With HSEsol+SOC, we obtain for A15 Nb₃Te a calculated VBM–CBM gap of 0.00 eV. Experimentally, it has a band gap of 0 eV (A15, a metal, no gap).

With r2SCAN meta-GGA, we obtain for Sr₂ZnCd₃Ge₂Si₂ (C2) a calculated VBM–CBM gap of 0.00 eV.

Calculations on HfTaPt₁₀ (C2/m) (-1% equibiaxial strain in (001)) with HSE06 hybrid DFT yield a calculated VBM–CBM gap of 0.00 eV.

Calculations on SnMoTe₄ (Cm) with HISS+SOC yield a calculated VBM–CBM gap of 0.00 eV.

With HSE06 hybrid DFT, we obtain for SrPbO₂ (Pmmn) (at the lattice parameters of SrSnO₂) a calculated VBM–CBM gap of 2.06 eV.

Calculations on antiperovskite Lu₃AlC with HISS yield a calculated VBM–CBM gap of 0.00 eV.

Calculations on cubic double perovskite strontium aluminum niobate (+1% equibiaxial strain in (110)) with HLE17 yield a calculated VBM–CBM gap of 3.11 eV.

With DD-RSH-CAM+SOC, we obtain for Ba₂Cu₂Cd₂S₅ (C2/m) (uniaxial [001] strain of +2%, laterally clamped) a calculated VBM–CBM gap of 2.70 eV. Experimentally, unstrained Ba2Cu2Cd2S5 (C2/m) has a band gap of 2.21 eV (UV-vis diffuse reflectance).

With HISS, we obtain for HgPb₂Sn₂Te₅ (Imm2) a calculated VBM–CBM gap of 0.00 eV.

With PBE0, we obtain for stannite Cu₂HgGeS₄ (I4̄2m) a calculated VBM–CBM gap of 1.77 eV. Measurements on Cu2HgGeS4 (high-temperature orthorhombic, Pmn21) find a band gap of 1.6 eV.

With HSE06+D3, we obtain for aluminium chloride (AlCl₃) (R3̄) (at a pressure of 4.5 GPa) a calculated VBM–CBM gap of 6.74 eV.

With HSE12, we obtain for Rb2TeBr3Cl3 (Cm) a calculated VBM–CBM gap of 3.27 eV.

With HSE06 hybrid DFT, we obtain for TiRu₂In (Fm3̄m) a calculated VBM–CBM gap of 0.00 eV.

With HSE06 hybrid DFT, we obtain for CsBiS2 (R-3m) a calculated VBM–CBM gap of 1.90 eV. Experiment gives CsBiS2 (γ) a band gap of 1.1 eV.

With PBEsol+DMFT, we obtain for Nb₃WO₆ (R3) a calculated VBM–CBM gap of 0.00 eV.

With r2SCAN meta-GGA, we obtain for CsPbGaCl₆ (P312) a calculated VBM–CBM gap of 3.86 eV.

Calculations on Ag₂Ga₂GeO₆ (C2/m) with PBEsol+D3(BJ) yield a calculated VBM–CBM gap of 0.95 eV.

With DFT (PBEsol), we obtain for VNbW₂C₂ (Pm) a calculated VBM–CBM gap of 0.00 eV.

Calculations on Mo7Ag (P4/mmm) with LAK yield a calculated VBM–CBM gap of 0.00 eV.

With DFT (PBEsol), we obtain for Mg2SSe (R-3m) (+1% biaxial strain in the (0001) plane, other dimensions held) a calculated VBM–CBM gap of 1.94 eV.

With N12, we obtain for YCuOSe (P4/nmm) (at 7.5 GPa) a calculated VBM–CBM gap of 1.75 eV. When YCuOSe (P4/nmm) at ambient pressure is measured, the optical gap is 2.58 eV (polycrystal, bulk).

Calculations on MnFePtGa (F4̄3m) (at the lattice parameters of MnFeNiGa) with HSE06 hybrid DFT yield a calculated VBM–CBM gap of 0.00 eV.

Calculations on Ge₂Si₂C (R3m) (+2.4% equibiaxial strain in (0001)) with HSE06 hybrid DFT yield a calculated VBM–CBM gap of 0.00 eV.

With HSE06 hybrid DFT, we obtain for mercurous tungstate (Hg₂WO₄) (C2/c) a calculated VBM–CBM gap of 2.95 eV.

With RS-DDH, we obtain for Li₂CdSnS₄ (I4̄2m) a calculated VBM–CBM gap of 3.44 eV. In experiments on Li2CdSnS4 (Pmn21), the optical gap is 3.26 eV (diffuse-reflectance spectroscopy).

With HSE06 hybrid DFT, we obtain for AgAl5 (P4/mmm) a calculated VBM–CBM gap of 0.00 eV.

Calculations on Ba₃Hf₂ZrO₉ (P3̄m1) with DFT (PBEsol) yield a calculated VBM–CBM gap of 3.43 eV.

With SG4, we obtain for Hf2WAl3 (R-3m) (+3% uniaxial strain along [0001]) a calculated VBM–CBM gap of 0.00 eV.

Calculations on NbCo2Zn (Fm-3m) (+2.4% biaxial strain in the (001) plane) with N12 yield a calculated VBM–CBM gap of 0.00 eV.

Calculations on Lu₂C₃N₆ (R3̄c) (ε_[11̄00] = +0.8%, uniaxial) with r2SCAN meta-GGA yield a calculated VBM–CBM gap of 4.49 eV.

With HSE06 hybrid DFT, we obtain for Mg₆LaZr (P4/mmm) a calculated VBM–CBM gap of 0.00 eV.

Calculations on Ba₄SrAu₂S₂O₆ (C2/m) with HSE06 hybrid DFT yield a calculated VBM–CBM gap of 2.55 eV.